SiPCl [P1], -1.6% uniaxial strain along [001] by r2SCAN+D3(BJ) → cell volume per atom 25.9 A^3/atom
Ir2CoRuSi8 [P4mm] by MACE-MPA-0 (machine-learned potential) → cell volume per atom 14.9 A^3/atom
MoTiN2 [P-6m2] by PBE → cell volume per atom 9.9 A^3/atom
1T-TiSSe [P3m1] by rev-vdW-DF2 → cell volume per atom 20.2 A^3/atom
In2PAs [P-4m2], ε_[001] = +1.5%, uniaxial by GFN1-xTB (tight binding) → cell volume per atom 27.3 A^3/atom
ZnSO4 [F-43m] by PBEsol → cell volume per atom 19.7 A^3/atom; vs expt.: ZnSO4 (Pnma): volume = 11.55 Å³/atom (diffraction)
ZrHfCaSrO6 [F-43m], P = 3 GPa by PET-OMat-S (machine-learned potential) → cell volume per atom 13.9 A^3/atom
Al4ZnMgO8 [Cm] by PBE → cell volume per atom 10.0 A^3/atom
AlNi3 [Fm-3m] by MACE-MPA-0 (machine-learned potential) → cell volume per atom 11.3 A^3/atom
WNbO4 [P21/c], P = 2 GPa by PBE → cell volume per atom 10.6 A^3/atom
calcite-type CoCO3, antiferromagnetic order between adjacent (0001) planes by PBE → cell volume per atom 9.5 A^3/atom; vs expt.: CoCO3 (R-3c): volume = 9.39 Å³/atom (diffraction)
ReW3S8 [Pmm2] by r2SCAN+D3(BJ) → cell volume per atom 17.9 A^3/atom
Bi3SbSe6 [R3m] by PBE+D3(BJ) → cell volume per atom 27.7 A^3/atom
NbTiSi4 [F222] by PBEsol → cell volume per atom 14.1 A^3/atom
andalusite (Al2SiO5) by r2SCAN → cell volume per atom 10.7 A^3/atom; vs expt.: volume = 10.71 Å³/atom (295 K, diffraction)
Sr2HfSnO6 [P4/mmm] by r2SCAN+rVV10 → cell volume per atom 13.6 A^3/atom
Ga3InN2As2 [Pm] by PBE → cell volume per atom 18.5 A^3/atom
4H-SiC, -1.6% (0001) biaxial strain by PBE → cell volume per atom 10.2 A^3/atom; vs expt.: unstrained SiC (R3m): volume = 10.33 Å³/atom (diffraction)
LiK5Se3 [P-62m], P = 2 GPa by LDA → cell volume per atom 28.4 A^3/atom
MgBiVO5 [P21/c], +2.4% biaxial strain in the (001) plane by PBEsol → cell volume per atom 14.3 A^3/atom
ReMoSe3Te [P3m1], P = 6 GPa by r2SCAN+D3(BJ) → cell volume per atom 19.8 A^3/atom
Al2PAs [Cc] by PBEsol → cell volume per atom 21.7 A^3/atom
MoReS3Se [P3m1] by PBE+D3(BJ) → cell volume per atom 17.5 A^3/atom
MoSeTe [P63mc] by PBE+D3(BJ) → cell volume per atom 21.8 A^3/atom